{"formula": "MnGaGe", "sg": "P4/nmm", "case": "(001) biaxial strain, ε = +1.2%", "xc": "DFT (PBEsol)", "magnetic moment per atom [μB per atom]": 0.56, "measured": "unstrained MnGaGe (P4/nmm): saturation moment per atom 0.5533 μB (4.2 K, saturation magnetization)"}
{"formula": "Y3AlO6", "sg": "R3", "case": "at 9 GPa", "xc": "WC", "calculated minimum direct band gap [eV]": 4.654}
{"formula": "Si6H14O5", "sg": "C2", "case": "at 3 GPa", "xc": "HLE16", "remark": "doubtful", "hole effective mass (harmonic mean over directions) [m₀]": 4.155}
{"formula": "Zr8Co6PdPt", "sg": "P2/m", "xc": "DFT (PBEsol)", "remark": "doubtful", "incompressibility [GPa]": 148}
{"formula": "TaTiNbMo5", "sg": "I4mm", "xc": "PET-OMat-S (machine-learned potential)", "enthalpy of formation [eV/atom]": -0.11}
{"formula": "Ni13Co2", "sg": "C2/m", "case": "lattice fixed to that of Fe13Co2", "xc": "DFT (r2SCAN)", "electronic DOS in a window of about ±0.4 eV centered on the Fermi energy [states/eV per atom]": 1.349, "spin polarization around the Fermi energy [%]": -75.33, "max. atomic spin moment m_s [μB]": 2.156}
{"formula": "Cs2PtTeO6", "sg": "P-3m1", "xc": "DFT (PBEsol)", "remark": "doubtful", "CBM effective mass [m₀]": 4.26}
{"formula": "CaMnRuGe2", "sg": "I-4m2", "case": "FM configuration", "xc": "WC", "magnetic moment per atom [μB per atom]": 0.51}
{"formula": "Pd8Mn", "sg": "I4/mmm", "xc": "PBEsol+SOC", "electronic DOS in a window of about ±0.2 eV centered on the Fermi energy [states/eV per atom]": 1.413, "max. atomic spin moment m_s [μB]": 3.866, "magnitude of the largest atomic orbital magnetic moment [μB]": 0.015}
{"formula": "Y2CS", "sg": "R-3m", "xc": "PET-MAD-S 1.6 (machine-learned potential)", "remark": "without LO-TO splitting", "top zone-centre optical mode [1/cm]": 477}
{"formula": "InGa5PSb5", "sg": "P3m1", "xc": "DFT (r2SCAN)", "enthalpy of formation [eV/atom]": -0.21}
{"formula": "C4H4Cl2HgN2O", "sg": "P2_1/c", "case": "at 4.5 GPa", "xc": "SCAN+rVV10", "calculated minimum direct band gap [eV]": 3.218}
{"formula": "C9H11NO3", "sg": "P1", "xc": "r2SCAN+D3(BJ)", "remark": "without LO-TO splitting", "top zone-centre optical mode [1/cm]": 3408}
{"formula": "AgZnSeH", "sg": "R-3m", "xc": "hybrid DFT (HSE06)", "enthalpy of formation [eV/atom]": -0.14}
{"formula": "Ba2CaUO6", "sg": "Fm-3m", "xc": "MACE-MPA-0 (machine-learned potential)", "lowest zone-centre optic mode frequency (negative when imaginary) [1/cm]": -137.3}
{"formula": "C4H5ClN2O4", "sg": "P2_1/c", "case": "at 6 GPa", "xc": "DFT-LDA", "remark": "doubtful", "hole effective mass (harmonic mean over directions) [m₀]": 4.727}
{"formula": "AgCd2AlS4", "sg": "I-42m", "xc": "HSEsol", "calculated band gap E_g [eV]": 2.35}
{"formula": "Ga3B3As4P2", "sg": "P3m1", "xc": "PET-MAD-S 1.6 (machine-learned potential)", "lowest zone-centre optic mode frequency (negative when imaginary) [1/cm]": 52.75}
{"formula": "Al9Y3N2", "sg": "P-3m1", "xc": "PBEsol+SOC", "volume per atom [Å3/atom]": 18.2}
{"formula": "Ta", "sg": "Pm-3n", "xc": "SevenNet-l3i5 (machine-learned potential)", "Hill-averaged shear modulus G_H [GPa]": 37.87, "aggregate Young's modulus Y (VRH) [GPa]": 106.1, "elastic stiffness coefficient c11 [GPa]": 233.9, "elastic stiffness coefficient c12 [GPa]": 149.4, "elastic stiffness coefficient c44 [GPa]": 35.21, "Hill-averaged Poisson ratio": 0.400, "measured": "Ta (Im-3m): shear modulus 70 GPa, Poisson's ratio 0.34 (polycrystal, 295 K); Ta (bcc, Im-3m): Young's modulus 186.2 GPa"}
{"formula": "Ni3Ag3Ga2", "sg": "Pmmm", "case": "lattice fixed to that of Ni3Cu3Ga2", "xc": "DFT (r2SCAN)", "nearest-neighbor distance averaged over all atoms [Å]": 2.463, "average of the 12 shortest interatomic distances from the Ag site [Å]": 2.551}
{"formula": "Ca2PI", "sg": "P3m1", "xc": "SCAN", "volume per atom [Å3/atom]": 32.8, "measured": "Ca2PI (R-3m): volume 29.75 Å³/atom (diffraction)"}
{"formula": "AuGa2PSe2", "sg": "I-4m2", "xc": "PET-OMAD-S (machine-learned potential)", "elastic stiffness coefficient c44 [GPa]": 36.45, "Hill-averaged Poisson ratio": 0.332, "isotropic aggregate V_P [km s⁻¹]": 4.056, "transverse elastic wave velocity in the polycrystal [km s⁻¹]": 2.032, "Debye temperature derived from elastic moduli [K]": 239.5}
{"formula": "N", "sg": "P6_3/mmc", "case": "at 0.5 GPa", "xc": "HSE06+D3", "optical absorption threshold at 10 per micron [eV]": 10.03, "optical reflectivity at a wavelength of 589 nm [%]": 2.393, "n(589 nm)": 1.366, "absorption index k at 589 nm": 0.000, "n(193 nm)": 1.444, "absorption index k at 193 nm": 0.000, "measured": "N2 (solid) at ambient pressure: refractive index 1.22 (at 488 nm, 60 K)"}